Calculated properties

HSE06 gives germanium disulfide-II a computed largest eigenvalue gap in the neighborhood of the Fermi level of 3.569 eV and a computed gap between the highest occupied and lowest unoccupied levels of 3.569 eV. When GeS2 (amorphous) is measured, the optical gap is 3.07 eV.
LDA gives a (100) slab of ordered Cd0.8Hg0.2O in C2/m (9.6 Å film) a DOS within ~0.2 eV of E_F of 0.299 states/eV per atom.
r2SCAN+SOC predicts that Ge substituting for In in ZnIn2 in Fm-3m (1 in 16) (remark: doubtful) has a substitution energy of 0.57 eV.
PBEsol predicts that the (100) surface of V8W in I4/mmm (8.9 Å film) has a surface energy of 2.83 J m-2.
r2SCAN predicts that a (110) slab of Sc2Zr2Ag in I4/mmm (4.5 Å film) has a work function Φ of 3.48 eV.
PET-OMat-S (machine-learned potential) predicts that Cu3SbS4 in Fmm2 has a volume of 19.8 Å^3/atom. Measurements on Cu3SbS4 (I-42m) find a volume of 19.49 Å³/atom (diffraction).
r2SCAN+rVV10 gives an Al atom occupying a Pb lattice site (site 3 of 3) in ordered PbHf0.75Ti0.25O3 in Pm (1 in 8) a substitution energy of -0.42 eV.
PBEsol gives a Pt atom occupying an Ag lattice site (14-fold site) in Sc4ZrAg3 in P4/mmm (1 in 12) a DOS within ~0.4 eV of E_F of 1.041 states/eV per atom.